r2SCAN meta-GGA predicts that V3Ir2 (P4/mmm) (remark: doubtful) has a unit-cell parameter c of 17.14 Å. HSE06 hybrid DFT gives tetragonal FeGa3 (P42/mnm) (uniaxial strain ε = -1.5% along [100]) a unit-cell parameter c of 6.504 Å, a mass per unit volume of 7.155 g/cm^3, an average nearest-neighbor distance ⟨d_NN⟩ of 2.343 Å, a minimum first-shell coordination distance d_min of Fe of 2.312 Å, a longest center-to-vertex distance in the Fe coordination polyhedron of 2.722 Å and a strain averaged over the two transverse directions of 0.456 %. In the lab, unstrained FeGa3 (P42/mnm) shows a = 6.263, c = 6.555 Å (diffraction).